crystal, symmetry, case, theory, remark, result, experimental value
Cd4HgS2Te3, Cm, -, MACE-MPA-0 (machine-learned potential), without LO-TO splitting, maximum zone-center phonon frequency (no LO-TO splitting) 253 1/cm, -
1T-hafnium disulfide, P-3m1, -, r²SCAN+D3(BJ), -, electron effective mass m* 0.61 m0, -
NbWMo2Se8, P-6m2, -0.75% uniaxial strain along [1-100], r²SCAN+rVV10, -, unit-cell parameter a 3.330 Å; lattice parameter c 26.12 Å; D_calc 7.251 g cm⁻³; average nearest-neighbour interatomic distance 2.543 Å; min. Mo–1NN distance 2.532 Å; first-shell Mo bond distance (max.) 2.539 Å, -
TiScO3, R3c, -, LDA, -, average DOS within approximately ±0.2 eV of the Fermi level 0.675 states/eV per atom; degree of spin polarisation around EF -3.70 %; largest atomic spin magnetic moment 0.166 Bohr magnetons, -
titanium disulfide (TiS2), -, "two-dimensional structure, on the lattice of SnS2", rev-vdW-DF2, doubtful, orientationally averaged effective hole mass (harmonic average) 0.991 m0, -
L12-ordered Au3Cu, -, "+2% uniaxial strain along [001], other dimensions held", PET-OMAD-S (machine-learned potential), -, strain energy 3.437 meV/atom; uniaxial stress (tension positive) 3.524 GPa, -
LaBO3, Pnma, at 3 GPa, PBEsol, -, volume per atom 11.8 Å^3/atom, "LaBO3 (Pnma) at ambient pressure: volume = 12.39 Å³/atom (296 K, diffraction)"
cubic potassium manganese fluoride, -, -, LDA+U, -, largest atomic spin magnetic moment 4.616 Bohr magnetons, "ordered moment = 5.1 μB (perovskite, for Mn, neutron diffraction)"
ZrVC2, R-3m, on the lattice of ZrTaC2, PBEsol, -, basal-plane ρλ 13.37 10⁻¹⁶ Ω m²; ρ × λ parallel to the c axis 9.745 10⁻¹⁶ Ω m², -
FeCoNi6, P4/mmm, -, MACE-MPA-0 (machine-learned potential), -, volume per atom 11.1 Å^3/atom, -
Cs2MnSnTe4, Fddd, +1.2% uniaxial strain along [010], BLYP, -, net magnetic moment μ 0.62 μ_B/atom, -
NaLi2NiF6, P21/c, -, PBE+U, -, net magnetic moment μ 0.30 μ_B/atom, -